Calculated properties

trigonal Mg1 S2 Se1 Zn2 (space group P3m1, No. 156) by DFT (PBE) → static dielectric constant 9.0
Ga6PN5 (space group P31m) by DFT (PBE) (remark: doubtful) → static dielectric constant 12.4
rhombohedral Al1 In1 O3 (space group R32, No. 155) by DFT (PBEsol) → static dielectric constant 13.1
orthorhombic ordered In₀.₅Al₀.₂₅Ga₀.₂₅P₀.₇₅As₀.₂₅ (space group Pmm2, No. 25) by r2SCAN meta-GGA → static dielectric constant 12.0
LiNbO3-type MgSiO₃ by DFT (PBE) → static dielectric constant 14.5 [measured: MgSiO3 (enstatite, Pbca): static permittivity = 8.23 (natural mineral)]
cristobalite-type BPO₄ by DFT (PBEsol) → static dielectric constant 4.9
Al3InN4 (space group C2/m) by DFT (PBE) → static dielectric constant 37.8
triclinic ordered Hf₀.₇₅Zr₀.₂₅S₂ (space group P1, No. 1) by DFT (PBEsol) (remark: doubtful) → static dielectric constant 23.8
cubic ordered Al₀.₇₅Ga₀.₂₅N (space group Pm-3m, No. 221) by DFT (PBEsol) → static dielectric constant 23.7
rhombohedral Cu3 S3 Se1 Ta1 (space group R3m, No. 160) by DFT (PBE) → static dielectric constant 6.5
cubic Ag1 Na3 O1 (space group Pm-3m, No. 221) by DFT (PBEsol) (remark: doubtful) → static dielectric constant 15.7
Sr2TiSnO6 (space group I4/m) by DFT (PBEsol) → static dielectric constant 30.8
CaZnC2O6 (space group R-3) by r2SCAN meta-GGA → static dielectric constant 9.3
Li3PSe2S2 (space group Fmm2) by DFT-LDA → static dielectric constant 7.5
MgZnS2 (space group Cm) by DFT (PBEsol) → static dielectric constant 7.8
tetragonal O6 Sn1 Sr2 Zr1 (space group I4/m, No. 87) by DFT (PBE) → static dielectric constant 28.7
Zn2SeS (space group P-4m2) by DFT (PBE) → static dielectric constant 10.1
wurtzite MgS (space group P63mc) by DFT (PBEsol) → static dielectric constant 6.7 [measured: MgS (rock salt, Fm-3m): static permittivity = 11]
rhombohedral Al1 Lu1 O6 Sc1 Y1 (space group R3, No. 146) by DFT (PBEsol) → static dielectric constant 17.4
monoclinic Al1 In3 N6 Sc2 (space group Cm, No. 8) by DFT (PBEsol) (remark: doubtful) → static dielectric constant 12.1
chalcopyrite CdSiAs₂ by r2SCAN meta-GGA (remark: doubtful) → static dielectric constant 13.9
rock salt SrSe by DFT-LDA → static dielectric constant 11.3 [measured: static permittivity = 8.5]
Al6SbAs5 (space group P31m) by DFT (PBEsol) → static dielectric constant 12.0
thortveitite (Sc₂Si₂O₇) (space group C2/m, No. 12) by DFT (PBEsol) → static dielectric constant 10.4